Computed values

## Ta2Si3C4Ge (I-4m2), -1.5% biaxial strain in the (110) plane
PBEsol results
mean atomic volume: 13.4 Å³ per atom

## Hf2ZnN (P63/mmc), at 6 GPa
PET-OMat-S (machine-learned potential) results
mean atomic volume: 15.1 Å³ per atom

## elemental gallium (Ga) (Cmcm)
CHGNet 0.3.0 (machine-learned potential) results
remark: doubtful: it relaxed to a cell whose proportions differ from the given one's by over 8%
mean atomic volume: 19.9 Å³ per atom
measured: volume 18.68 Å³/atom (257 K, diffraction)

## SrRb2Se2O8 (R-3m)
WC results
mean atomic volume: 16.2 Å³ per atom

## AlZn2AgTe4 (I-42m)
PBEsol results
mean atomic volume: 28.9 Å³ per atom

## AlInBeS4 (I-4)
r²SCAN results
mean atomic volume: 21.0 Å³ per atom

## Cu2BaAs2 (P4/nmm)
rMS-RPBEl results
mean atomic volume: 19.8 Å³ per atom

## Ag2La (I4/mmm)
r²SCAN results
mean atomic volume: 24.0 Å³ per atom

## MoZnCdMgO6 (R3)
SevenNet-l3i5 (machine-learned potential) results
mean atomic volume: 11.8 Å³ per atom

## Ru5CoTa2 (I4/mmm)
HSE06 results
mean atomic volume: 13.9 Å³ per atom

## SnAgScS3 (Cmc21)
r²SCAN results
mean atomic volume: 22.6 Å³ per atom

## RhAsSe (P213)
r2SCAN+D3(BJ)-ATM results
mean atomic volume: 17.5 Å³ per atom